Ca3Ge(SO4)2(OH)6·3H2O (P63/mmc): calculated and measured properties

Volume: calculated: r²SCAN 9.64 Å³/atom | expt.: 9.71 Å³/atom (296 K, diffraction)